Crystal & Symmetry & Case & Method & Remark & Result & experiment \\
\hline
rhombohedral Sb$_4$MnSe$_8$ & No. 166 & +0.8% biaxial strain in the (0001) plane & hybrid DFT (HSE06) & doubtful: the run may have ended in a false, metastable or unconverged electronic or spin state & maximum spin magnetic moment on a single atom 4.308 Bohr magnetons & - \\
GdNaS2 & R-3m & - & PBEsol+U+SOC & - & maximum spin magnetic moment on a single atom 6.827 Bohr magnetons; max. abs. orbital moment on a single atom 0.007 Bohr magnetons & - \\
hexagonal iron monosilicide (FeSi) & No. 194 & started as NiAs type & DFT (LDA) & doubtful & maximum spin magnetic moment on a single atom 0.000 Bohr magnetons; energy relative to the P213 phase 183.2 meV/atom & - \\
YFe2O6 & P-31m & - & optB88-vdW+U+SOC & - & maximum spin magnetic moment on a single atom 3.263 Bohr magnetons; max. abs. orbital moment on a single atom 0.012 Bohr magnetons & - \\
rhombohedral CrGaF$_6$ & No. 148 & - & DFT (r2SCAN) & - & maximum spin magnetic moment on a single atom 2.739 Bohr magnetons & - \\
cubic Ni$_8$N & No. 225 & spins ferromagnetic & hybrid DFT (HSE06) & - & maximum spin magnetic moment on a single atom 0.731 Bohr magnetons & - \\
monoclinic V$_2$InO$_6$ & No. 12 & +0.75% biaxial strain in the (001) plane & hybrid DFT (HSE06) & - & maximum spin magnetic moment on a single atom 0.580 Bohr magnetons & - \\
rhombohedral MnAl$_2$GeO$_6$ & No. 146 & - & HISS & - & maximum spin magnetic moment on a single atom 4.332 Bohr magnetons & - \\
BaNiS2O8 & R-3 & on the lattice of BaNiSe2O8 & DFT (r2SCAN) & - & maximum spin magnetic moment on a single atom 1.752 Bohr magnetons; median energy of optical excitations 12.13 eV & - \\
MgVI4 & C2/m & spins 120° spiral & rev-vdW-DF2 & - & maximum spin magnetic moment on a single atom 2.549 Bohr magnetons; total energy difference ΔE relative to the FM-initialised state 3.559 meV per V atom & - \\
monoclinic Y$_5$Rh$_2$O$_{12}$ & No. 12 & - & DFT-PBEsol & doubtful: the smearing may have much effect on the result & maximum spin magnetic moment on a single atom 0.676 Bohr magnetons & - \\
trigonal Na$_3$Li$_3$Zn$_2$NiO$_6$ & No. 157 & - & hybrid DFT (HSE06) & - & maximum spin magnetic moment on a single atom 1.648 Bohr magnetons & - \\
monoclinic HfZrTiVS$_8$ & No. 10 & - & hybrid DFT (HSE06) & - & maximum spin magnetic moment on a single atom 1.112 Bohr magnetons & - \\
tetragonal Mg$_4$ZrTaFe$_2$Rh$_8$ & No. 139 & - & OFR2 & - & maximum spin magnetic moment on a single atom 3.297 Bohr magnetons & - \\
orthorhombic vanadium(IV) telluride (VTe$_2$) & No. 58 & on the lattice of MnTe2 & hybrid DFT (HSE06) & - & maximum spin magnetic moment on a single atom 1.779 Bohr magnetons & - \\
orthorhombic nickel tantalate (NiTa$_2$O$_6$) & No. 65 & - & DFT (LDA) & not the ground state & maximum spin magnetic moment on a single atom 1.506 Bohr magnetons & NiTa2O6 (P42/mnm): ordered moment = 1.6 μB (for Ni, 1.5 K, neutron powder diffraction) \\
rhombohedral BiFeO3 & R3c & - & r2SCAN+rVV10 & - & maximum spin magnetic moment on a single atom 3.956 Bohr magnetons & ordered moment = 3.75 μB (R3c, for Fe) \\
rhombohedral BaVCl$_6$ & No. 148 & spins up-up-down & BLYP & - & maximum spin magnetic moment on a single atom 0.901 Bohr magnetons; total energy difference ΔE relative to the FM-initialised state 5.423 meV per V atom & - \\
trigonal Ag$_2$CrS$_2$F & No. 164 & spins tetrahedral & LDA+U & - & maximum spin magnetic moment on a single atom 2.942 Bohr magnetons; energy relative to the ferromagnetically initialized state 50.93 meV per Cr atom & - \\
trigonal BaSrFe$_4$O$_8$ & No. 162 & - & DFT (LDA) & not the ground state & maximum spin magnetic moment on a single atom 3.825 Bohr magnetons & - \\
bunsenite (nickelous oxide) & - & +0.8% biaxial strain in the (001) plane & HSEsol & not the ground state & maximum spin magnetic moment on a single atom 1.732 Bohr magnetons & unstrained NiO (rhombohedrally distorted rocksalt, antiferromagnetic, Fm-3m): ordered moment = 1.9 μB (for Ni, 7.7 K, neutron powder diffraction) \\
ReMo$_4$S$_9$Te & Cm & under biaxial strain of -1.6% in the (001) plane & HSE03 & - & maximum spin magnetic moment on a single atom 0.546 Bohr magnetons & - \\
monoclinic KGeVCl$_6$ & No. 5 & spins 90° spiral & DFT-PBEsol & - & maximum spin magnetic moment on a single atom 1.905 Bohr magnetons & - \\
orthorhombic Y$_2$Co$_4$SiGe & No. 38 & spins alternating (110) planes & DFT-PBEsol & doubtful: a label or description may not fit the structure that was computed & maximum spin magnetic moment on a single atom 0.286 Bohr magnetons; energy relative to the ferromagnetically initialized state -1.66 meV per Co atom & - \\